Simulation summary

| formula | symmetry | method | remark | result | measured |
|---|---|---|---|---|---|
| CaMgCrO4F | C2/c, #15 | r2SCAN+SOC | - | orbital moments (spins along [1 0 0.17], Cr) -0.002 μB; orbital moments (spins along [0.24 0 1], Cr) -0.016 μB | - |
| ScTiNi4Al2 | P4/mmm, #123 | r2SCAN | metallic, and in good metals electrons carry most of the heat | electronic thermal conductivity by Wiedemann Franz at 300 K 27 W/(m K); bulk over shear modulus 2.21; longitudinal sound speed 6.48 km/s; transverse sound speed 3.44 km/s; mean sound speed 3.85 km/s; Debye temperature 487 K; minimum lattice thermal conductivity 1.3 W/(m K) | - |
| SrGeWO6 | P312 | r2SCAN | - | electrons per atom (filled shells, Ge 4s) 0.6; band centre from the valence band top (filled shells, Ge 4s) -6.68 eV; electrons per atom (filled shells, Ge 4p) 0.9; band centre from the valence band top (filled shells, Ge 4p) -4.09 eV; electrons per atom (filled shells, W 5d) 3.0; band centre from the valence band top (filled shells, W 5d) -3.77 eV | - |
| La2Ni3AgSb4 | P-4m2, #115 | r2SCAN | - | volume 21.4 Å³ per atom | - |
| TiVMoGa | F-43m, #216 | HSE06 | - | computed band gap 0.00 eV | - |
| SrY4S6 | Cmcm, #63 | r2SCAN | - | electrons per atom (filled shells, Y 4d) 2.0; electrons per atom (filled shells, S 3p) 4.8; band centre from the Fermi level (filled shells, S 3p) -4.56 eV | - |
| Cs3Li2UCl9 | P-3m1, #164 | r2SCAN+U | - | computed least direct gap 1.91 eV; computed band gap with spin-orbit coupling 1.54 eV | - |
| CsNpBr4 | Cmcm, #63 | r2SCAN+rVV10 | - | net magnetic moment 0.00 μB per atom | - |
| In5Sn7 | Pmm2, #25 | r2SCAN | - | interband ε2 (0.5 eV) 235; interband ε2 (0.75 eV) 105; interband ε2 (1 eV) 66; interband ε2 (1.25 eV) 47; interband ε2 (1.5 eV) 36; interband ε2 (2 eV) 21 | - |
| Ca4Ir8P7 | P21/m, #11 | r2SCAN | - | volume 16.8 Å³ per atom | volume = 16.81 Å³/atom (diffraction) |
| La8Sn2Si | C2/m, #12 | r2SCAN | - | magnetisation 0.030 T; spin polarisation at Fermi level 10 % | - |
| RuOCl2 | Immm, #71 | r2SCAN+rVV10 | - | elastic constant (C44) 13.6 GPa; elastic constant (C55) 25.6 GPa; elastic constant (C66) 35.0 GPa | - |